Simulation summary

Calculations on LuTaO4 (P-4m2) with GGA-PBE (remark: doubtful) yield a direction-averaged hole mass m_h (harmonic mean) of 1.530 m_e.
With rigid-ion Morse (force field), we obtain for ordered Sn0.25Si0.75O2 (P3, trigonal) a cell volume per atom of 18.5 Å³ per atom.
With r²SCAN, we obtain for AuCoAs (P-62m, hexagonal) (remark: doubtful: the run may have ended in a false, metastable or unconverged electronic or spin state) a magnetization M of 0.52 μB/atom.
Experiment gives PbWO4 (I41/a) a bulk modulus of 64 GPa (scheelite type, 298 K, K' fixed at 4). Calculations on scheelite-type lead tungsten oxide (I41/a, tetragonal) with r2SCAN+rVV10 yield a compression modulus of 81 GPa.
With revPBE, we obtain for LaSb2FeO6 (R3) (at 7.5 GPa) a theoretical band gap of 0.82 eV.
Calculations on SnSi4C2Ge3 (Cm) with GGA-PBEsol yield a cell volume per atom of 17.4 Å³ per atom.
With PET-OMAD-S+D3(BJ) (machine-learned potential), we obtain for BiSb3Se3Te3 (R3m) (-0.75% biaxial strain in the (001) plane) an E_strain of 0.446 meV/atom and an average in-plane stress (tensile positive) of -0.337 GPa.
Calculations on Ca2LaCP (P4mm, tetragonal) (at a pressure of 6 GPa) with PBEsol+SOC yield a theoretical band gap of 0.00 eV.
With vdW-DF-cx, we obtain for AsAl3B2N6 (P3m1, trigonal) (remark: doubtful) a DOS within ~0.4 eV of E_F of 0.240 states/eV per atom.
Calculations on BaCdF2Cl2 (R-3m, rhombohedral) (same cell size and shape as BaHgF2Cl2) with GLLB-SC yield a theoretical E_g (direct) of 6.684 eV.
As measured, AlN (P63mc) has a shear modulus of 131 GPa (ceramic, average over several tests, plate impact tests), a Young's modulus of 350 GPa (hexagonal, ceramic), a C11 of 390 GPa (hexagonal, single crystal, extracted by fitting measured SAW data, surface acoustic wave velocities), a C12 of 148.5 GPa (single crystal, ultrasonic pulse-echo) and a C13 of 99 GPa. Calculations on 2H-aluminium nitride with r²SCAN yield an arithmetic mean of the Voigt and Reuss shear moduli of 132.8 GPa, a VRH Young's modulus of 329.2 GPa, a C11 of 408.6 GPa, a C12 of 138.3 GPa and a C13 of 105.1 GPa.
Calculations on AsGe2BiSe5 (P3m1, trigonal) (same cell size and shape as SbGe2BiSe5) with HSEsol (remark: doubtful: the step to a band edge, which was taken from another method's bands, may not hold here) yield a theoretical E_g (direct) of 0.319 eV.
Calculations on Sn2GeSi (Pmm2) (+0.5% uniaxial strain along [001]) with GGA-PBE (remark: doubtful) yield a DOS within ~0.2 eV of E_F of 0.080 states/eV per atom.
With GW (G0W0@PBE), we obtain for YGaAlN3 (Cm) a theoretical band gap of 3.50 eV.
With PET-OMat-S (machine-learned potential), we obtain for ordered CoCuIn0.5Al0.5 (P-6m2, hexagonal) a lowest optical phonon frequency at Γ (imaginary shown as negative) of -76.21 cm^-1.
Calculations on ordered PbZr0.5Ti0.5O3 (P21/c, monoclinic) with SevenNet-0+D3(BJ) (machine-learned potential) yield a cell volume per atom of 13.3 Å³ per atom.
With GGA-PBE, we obtain for MgZn3O4 (Pm) (+4.5% shear strain between [100] and [001]) an electron effective mass of 0.21 m_e.
With PET-OMat-S (machine-learned potential), we obtain for LiMg2 (P63/mmc, hexagonal) (-1% uniaxial strain parallel to [0001]) a cell volume per atom of 21.4 Å³ per atom.
In experiments on OsSi (P213), the volume is 13.22 Å³/atom (diffraction). With PET-MAD-S 1.6+D3(BJ) (machine-learned potential), we obtain for FeSi-type OsSi (P213) a cell volume per atom of 13.2 Å³ per atom.
Calculations on ordered MoSSe0.5Te0.5 (P3m1, trigonal) (ε_biax = +3% in the (0001) plane) with PBE+D3(BJ) yield a lattice parameter a of 3.362 angstrom, a lattice parameter c of 12.44 angstrom, a density ρ of 6.310 g/cm³, a mean nearest-neighbor separation of 2.502 angstrom, a smallest first-neighbour distance of molybdenum of 2.428 angstrom and a longest center-to-vertex distance in the Mo coordination polyhedron of 2.717 angstrom.
Experimentally, ZrO2 (P42/nmc) has a volume of 11.16 Å³/atom (diffraction). Calculations on ZrO2 (P42/nmc) with MACE-MPA-0+D3(BJ) (machine-learned potential) yield a cell volume per atom of 11.5 Å³ per atom.
Calculations on ordered Mg0.8Zn0.2O (I4/m, tetragonal) with MACE-MPA-0 (machine-learned potential) yield a compression modulus of 154 GPa.
Calculations on SnSi4C5 (R3m) (-1.5% biaxial strain in the (10-10) plane) with GFN1-xTB (tight binding) yield a theoretical E_g (direct) of 2.545 eV.
Calculations on CdSn5Se6 (Cmm2) with r²SCAN yield a DOS within ~0.4 eV of E_F of 0.119 states/eV per atom.
Calculations on ZrGeSi2O8 (P1, triclinic) with MACE-MPA-0+D3(BJ) (machine-learned potential) yield an arithmetic mean of the Voigt and Reuss shear moduli of 18.51 GPa, a VRH Young's modulus of 36.48 GPa, a highest phonon frequency at q = 0 for the cell used in the calculation of 1047 cm^-1 and a ΔE relative to the C2 ordered structure (100% unlike pairs) of -4.669 meV/atom.
With PET-OMAD-S (machine-learned potential), we obtain for Li4Na2HgPb (P4/mmm) (+0.8% biaxial strain in the (001) plane) an E_strain of 0.252 meV/atom and an average in-plane stress (tensile positive) of 0.256 GPa.
As measured, unstrained Fe4Ta2O9 (trigonal corundum-derived, P-3c1) has a = 5.232, c = 14.238 Å (296 K, powder XRD). Calculations on Fe4Ta2O9 (P-3c1, trigonal) (ε_biax = +0.75% in the (0001) plane) with GGA-PBE yield a lattice parameter a of 5.251 angstrom, a lattice parameter c of 14.23 angstrom, a density ρ of 7.127 g/cm³, a mean nearest-neighbor separation of 2.002 angstrom, a smallest first-neighbour distance of tantalum of 1.923 angstrom and a longest center-to-vertex distance in the Ta coordination polyhedron of 2.143 angstrom.
With r²SCAN, we obtain for barium ferroniobate (Ba2FeNbO6) (P4/mmm, tetragonal) (+1.2% uniaxial strain parallel to [001]) (remark: not the ground state) an average transverse strain of -0.275 %.
Calculations on GaAlP2 (P3m1) with PET-OMat-S (machine-learned potential) yield a cell volume per atom of 20.9 Å³ per atom.
As measured, unstrained Sr3Ge2As4 (P21/c) has a volume of 27.21 Å³/atom (diffraction). Calculations on Sr3Ge2As4 (P21/c) (+1% biaxial strain in the (001) plane) with GGA-PBEsol yield a cell volume per atom of 27.2 Å³ per atom.
With vdW-DF-C09, we obtain for CoNi2Fe3 (P3m1, trigonal) a DOS within ~0.2 eV of E_F of 0.873 states/eV per atom, a DOS spin polarization near E_F of -55.52 % and a maximum site-projected spin moment of 2.589 μ_B.
Calculations on ordered W0.25Mo0.75S2 (P-6m2, hexagonal) with rVV10 yield a density ρ of 5.432 g/cm³, a mean nearest-neighbor separation of 2.436 angstrom, a lattice parameter a of 3.214 angstrom, a lattice parameter c of 24.87 angstrom and a mean distance d_avg of the 3 nearest atoms from the S site of 2.436 angstrom.